Simulation summary

Within r2SCAN, Ag4 Ba5 Mg4 (space group I4/m) is found to have an atomic volume of 33 Å3/atom.

Within r2SCAN, Al2 Ca4 O11 Si2 (space group Cc) is found to have an atomic volume of 11 Å3/atom.

Within r2SCAN, Co1 N3 Nd2 (space group Immm) is found to have an atomic volume of 14 Å3/atom.

Within r2SCAN, tetragonal PdS is found to have an atomic volume of 17 Å3/atom. As measured, PdS (P42/m) has a volume of 17.08 Å³/atom (diffraction).

Within r2SCAN, Ta11 W5 (space group Pm) is found to have an atomic volume of 17 Å3/atom.

Ba1 Ni2 O6 Sr1 (space group P-6m2) was studied in r2SCAN, where its atomic volume equals 13 Å3/atom.

Bi2 Sb1 Te3 (space group P-3m1) was studied in rev-vdW-DF2, where its atomic volume equals 34 Å3/atom.

Al4 Co1 Cu3 (space group P4/mmm) was studied in r2SCAN, where its atomic volume equals 13 Å3/atom.

Within r2SCAN, La3In7 (space group Cmmm) is found to have an atomic volume of 28 Å3/atom.

Within r2SCAN, Al3 B1 N4 (space group Cm) is found to have an atomic volume of 9 Å3/atom.

Within r2SCAN, PtSbSe (space group P213) is found to have an atomic volume of 22 Å3/atom.

Bi1 Ca1 O5 Ta1 (space group P21) was studied in r2SCANh, where its atomic volume equals 14 Å3/atom.

Within r2SCAN+rVV10, Ba4VN4 (space group P-1) is found to have an atomic volume of 22 Å3/atom.

Ca2 Li1 Nb3 O10 (space group P21/c) was studied in HSE06, where its atomic volume equals 13 Å3/atom.

GdFeO3-type BiMnO3 was studied in r2SCAN+U, where its atomic volume equals 12 Å3/atom.

C1 Mg1 N2 (space group R-3m) was studied in r2SCAN+rVV10, where its atomic volume equals 11 Å3/atom.

MgPd2Si (space group Fm-3m) was studied in r2SCAN, where its atomic volume equals 14 Å3/atom.

C4 Hf1 Zr4 (space group I4/m) was studied in r2SCAN, where its atomic volume equals 14 Å3/atom.

Cu1 In3 P2 Se2 (space group P-4m2) was studied in r2SCAN+rVV10, where its atomic volume equals 25 Å3/atom.

Within r2SCAN, Al2 In1 Sc2 (space group P4/mbm) is found to have an atomic volume of 21 Å3/atom.

Within r2SCAN, Cu2 O2 Ra1 (space group I41/amd) is found to have an atomic volume of 17 Å3/atom.

CuAu2PO4 (space group P1) was studied in HSE06, where its atomic volume equals 15 Å3/atom.

Within r2SCAN+rVV10, Ca2 O17 P6 (space group P21) is found to have an atomic volume of 12 Å3/atom.

Ag1 Nd3 Se7 Si1 (space group P63) was studied in r2SCAN, where its atomic volume equals 25 Å3/atom.